First-principles data

| crystal | symmetry | case | functional | remark | result | measured |
|---|---|---|---|---|---|---|
| Sr3MnBi2O9 | P-3m1 | - | PBEsol+DMFT | - | highest long-lived on-site d-electron moment in the paramagnetic (PM) phase 3.247 μ_B; maximum equal-time d-shell moment 3.437 μ_B | - |
| La2MnFeO6 | R-3 | - | SevenNet-l3i5 (machine-learned potential) | without LO-TO splitting | highest Γ-point phonon frequency 572 1/cm | - |
| CuAsS₄ | No. 12 | - | HSE06+D3(BJ) | - | theoretical bandgap energy 0.00 eV | - |
| Ti5Co3 | P4/mmm | - | DFT-LDA | doubtful: the result may owe much to the strain of another method's geometry | spin polarisation near the Fermi level -0.34 %; largest atomic spin magnetic moment 0.305 μ_B | - |
| InGa₂Sb₃N₆ | No. 38 | - | GGA-PBEsol | - | density of electronic states g(E) within roughly 0.4 eV on either side of the Fermi level 0.175 states/eV per atom | - |
| Zr₃Pt₂NiGe₃ | No. 156 | +1% biaxial strain in the (11-20) plane, other dimensions held | HSE06 hybrid DFT | - | theoretical bandgap energy 1.09 eV | - |
| Cs₂KNiF₆ | No. 225 | - | LDA+U | - | density of electronic states g(E) within roughly 0.2 eV on either side of the Fermi level 0.515 states/eV per atom; spin polarisation near the Fermi level 100 %; largest atomic spin magnetic moment 1.278 μ_B | - |
| ZrSn₃S₅Te₃ | No. 156 | - | HSE06+D3(BJ) | - | density of electronic states g(E) within roughly 0.4 eV on either side of the Fermi level 0.150 states/eV per atom | - |
| LiNi2 | Imma | - | AM05 | - | density of electronic states g(E) within roughly 0.4 eV on either side of the Fermi level 1.016 states/eV per atom; spin polarisation near the Fermi level -44.61 %; largest atomic spin magnetic moment 0.418 μ_B | - |
| Ga2BN3 | Imm2 | at 10 GPa | BLYP | - | conduction-band effective mass 0.33 m_0 | - |
| lithium niobate-type MgTiO₃ | - | -1% biaxial strain in the (0001) plane | PET-MAD-S 1.6 (machine-learned potential) | - | average volume per atom 10.1 Å^3/atom | unstrained MgTiO3 (R-3): volume = 10.25 Å³/atom (diffraction) |
| In₅GaP₅As | No. 156 | - | HSE06 hybrid DFT | - | theoretical direct gap E_g,dir 0.948 eV | - |
| NaCl-type AgCl | - | - | r2SCAN meta-GGA | - | bulk modulus 51 GPa | bulk modulus = 44 GPa (adiabatic) |
| Ce3Co2Zn2 | C2/m | - | PET-OMat-S (machine-learned potential) | - | arithmetic mean of the Voigt and Reuss shear moduli 17.48 GPa; polycrystalline Young's modulus (Hill) 47.51 GPa; Hill-averaged Poisson ratio 0.359; polycrystalline longitudinal sound velocity 3.228 km s⁻¹; transverse acoustic velocity v_T in polycrystalline form 1.514 km s⁻¹; Debye temperature Θ_D from the average sound velocity 184.5 K | - |
| C₄₀H₂₄S₂ | No. 2 | at 3 GPa | rVV10 | - | maximum first-shell C–neighbour separation r_max 1.485 angstrom; relative volume variation -12.51 % | - |
| C₁₀H₁₀I₄N₂Zn | No. 14 | - | rVV10 | - | average volume per atom 15.8 Å^3/atom | - |